Simulation summary

crystal; space group; system; functional; remark; highest-frequency Γ mode without LO–TO splitting [cm^-1]; experiment
Ga4Te3S; P3m1; -; PBE+D3(BJ); without LO-TO splitting; 290; -
rhombohedral Sc4AlN5; No. 166; -; GGA-PBE; without LO-TO splitting; 678; -
tetragonal In2NSb; No. 115; -; LDA; without LO-TO splitting; 407; -
orthorhombic BiNaSTe; No. 25; -; PET-OMAD-S (machine-learned potential); without LO-TO splitting; 280; -
monoclinic AlGa2InSb4; No. 8; -; PET-MAD-S 1.6 (machine-learned potential); without LO-TO splitting; 310; -
tetragonal PtS; -; under biaxial strain of +1.5% in the (100) plane; PET-OMAD-S (machine-learned potential); without LO-TO splitting; 445; -
rhombohedral Al4Co; No. 166; -; SevenNet-0 (machine-learned potential); without LO-TO splitting; 319; -
trigonal ScIn5N6; No. 157; -; r²SCAN+D3(BJ)-ATM; without LO-TO splitting; 598; -
InTe; Fm-3m; at 2 GPa; AM05; without LO-TO splitting; 99; -
omeiite (OsAs2); -; under biaxial strain of +1% in the (010) plane; GGA-PBEsol; without LO-TO splitting; 319; -
cubic GaP; -; +2.4% equibiaxial strain in (001), other strain components zero; MACE-MPA-0 (machine-learned potential); without LO-TO splitting; 313; unstrained GaP (zinc blende, F-43m): highest zone-centre phonon = 367.3 cm⁻¹ (300 K, Raman scattering)
rhombohedral ZnSiO3; No. 155; -; SevenNet-0 (machine-learned potential); without LO-TO splitting; 793; -
SrCaZr2O6; P4/mmm; -; SevenNet-0 (machine-learned potential); without LO-TO splitting; 793; -
tetragonal SbNbS4; No. 82; -; MACE-MPA-0 (machine-learned potential); without LO-TO splitting; 382; -
Co3Bi2P2; C2/m; -; MACE-MPA-0 (machine-learned potential); without LO-TO splitting; 339; -
GaBNP; P-6m2; -; PBE+D3(BJ); without LO-TO splitting; 965; -